Compound	Space group	Case	Theory	Result	experiment
orthorhombic potassium titanium oxide K₂Ti₃O₇	Aem2	-	HSE06	theoretical E_g 5.3 eV	-
BiInTeSe2	P63mc	no spin	HSE06+D3	theoretical smallest direct gap 0.98 eV; mass density 7.42 g cm⁻³	-
LiAlI4	I-4	-	LDA, for one domain at 0 K	magnitude of the longitudinal piezoelectric coefficient d_33 along c 0.0 pC/N	-
elpasolite-type (NH₄)₂NaAlF₆	-	-	r2SCAN	average volume per atom 8 Å³ per atom	volume = 8.07 Å³/atom (295 K, diffraction)
rhombohedral nickel titanium sulfide NiTi₃S₆	R-3	-	LDA	TDDFT absorption depth at 30.4 nm 15.5 nm; TDDFT absorption depth at 58.4 nm 11.2 nm; reflectivity at 30.4 nm (TDDFT) 0.80 %; reflectivity at 58.4 nm (TDDFT) 21.4 %; α⁻¹(30.4 nm)/α⁻¹(58.4 nm) 1.4	-
rhombohedral CaSiF₆	R-3	-	HSE06	theoretical E_g 10.4 eV	-
trigonal lead aluminum telluride Pb₂Al₂Te₅	P-3m1	-	rVV10	average volume per atom 35 Å³ per atom	-
rosiaite-type CaSb₂O₆	-	-	r2SCAN	highest hole effective mass in any crystal direction 8.306 m_e; VB1–VB2 splitting at the VBM 0.49 eV	-